## Y2GeSnO7 [Cm], under biaxial strain of -2.25% in the (010) plane, other dimensions fixed
optB88-vdW results
calculated band gap: 3.4 eV

## ordered Sn0.5Ge2.5N4 [R-3m], (11-20) in-plane biaxial strain of -2.4%
HSE06@PBE results
calculated band gap: 2.7 eV

## AgAsO3 [R3m]
r2SCAN0 results
calculated band gap: 2.5 eV

## Ge5Si [Imm2], (001) in-plane biaxial strain of +0.5%
r2SCAN0 results
calculated band gap: 1.7 eV

## FePtCoNi [Pmmm]
DFT-r2SCAN results
calculated band gap: 0.0 eV

## NaBr [Pm-3m]
HSE06@PBE results
calculated band gap: 4.0 eV
experiment: NaBr (Fm-3m): band gap = 7.1 eV

## ZnSiS3 [Cc], -1.5% axial strain in the [001] direction
PBE0@PBE results
calculated band gap: 4.2 eV

## SiGe3N4O2 [P1], +1.6% uniaxial strain along [010]
DFT-PBE results
calculated band gap: 3.0 eV

## MnFePd3Ni3 [P4mm], (001) in-plane biaxial strain of -1%
r2SCAN+rVV10 results
calculated band gap: 0.0 eV

## Al4PAs2Sb [Pm]
DFT-HSE06 results
calculated band gap: 1.4 eV

## ordered Ta0.2Nb0.8N [Cm], (001) in-plane biaxial strain of -1.5%
DFT-PBEsol results
calculated band gap: 0.0 eV

## ZrTiTa2Ir4Si4 [Pm], -1% biaxial strain in the (001) plane
r2SCAN+rVV10 results
calculated band gap: 0.0 eV

## Tl4Ga4S3Se5 [P3m1], (0001) in-plane biaxial strain of -2%
PBE0 results
calculated band gap: 1.6 eV

## Y2PtSnO6 [R-3], cell parameters taken from La2PtSnO6
LAK results
calculated band gap: 0.0 eV

## InGa3Sb3As [P3m1]
DFT-PBE results
calculated band gap: 0.0 eV

## Sr2BN2Br [R-3m]
HSE06@PBE results
calculated band gap: 3.6 eV

## Rb3GaP2 [C2/c]
PBE0@PBE results
calculated band gap: 2.4 eV

## IrPtNiAl3 [P4mm]
LDA (VWN) results
calculated band gap: 0.0 eV

## CrMn3Zn4 [P4/mmm]
DFT-r2SCAN results
remark: not the ground state
calculated band gap: 0.0 eV

## HfZr2GeO8 [Cm], cell parameters taken from HfTi2GeO8
revPBE results
calculated band gap: 4.1 eV

## Ba2RuPbO6 [P4/mmm]
SCAN results
calculated band gap: 0.0 eV

## cubic double perovskite Ba2BiSbO6, -1% axial strain in the [111] direction
DFT-PBE results
calculated band gap: 1.6 eV

## Sc2In3Al2N7 [R3m], +1.5% axial strain in the [0001] direction
DFT (LDA) results
calculated band gap: 1.4 eV

## cubic HfO2
DFT-PBEsol results
calculated band gap: 3.7 eV
experiment: HfO2 (phase not stated): band gap = 5.8 eV

## rock-salt BaS [Fm-3m]
DFT-HSE06 results
calculated band gap: 3.1 eV
experiment: band gap = 3.78 eV (rock salt, indirect)

## In2Ag3Sn2 [C2/m], +1.5% shear, axes [100] and [010]
DFT-r2SCAN results
calculated band gap: 0.0 eV

## tetragonal perovskite BaTiO3, (001) in-plane biaxial strain of +1.5%
PW91 results
calculated band gap: 1.8 eV
experiment: unstrained BaTiO3 (P4mm): band gap = 3.23 eV

## CdZnSeTe [Pmm2], (001) in-plane biaxial strain of +2%
rev-vdW-DF2 results
calculated band gap: 0.4 eV

## W2MoN3 [Amm2], (001) in-plane biaxial strain of -1%
DFT-r2SCAN results
calculated band gap: 0.0 eV

## Al3InSb4 [Pm-3m]
SCAN results
calculated band gap: 0.0 eV

## PbMgSSe [P3m1], under 2 GPa pressure
DFT-HSE06 results
calculated band gap: 1.7 eV

## As4P3Cl3 [Pc], +0.75% biaxial strain in the (001) plane
HSE06@PBE results
calculated band gap: 1.2 eV